NbTe2 (P63/mmc)
functional: r2SCAN+rVV10
heat of formation: -0.54 eV atom⁻¹

BeV2Si21O48 (C2)
functional: r2SCAN+rVV10
heat of formation: -2.98 eV atom⁻¹

WMoB (Fmmm)
functional: r2SCAN
heat of formation: -0.30 eV atom⁻¹

Ni3TeO6 (R3)
functional: r2SCAN+U
heat of formation: -1.26 eV atom⁻¹
measured: formation enthalpy -1265 kJ/mol (powder, 298 K, transpiration vapour pressure)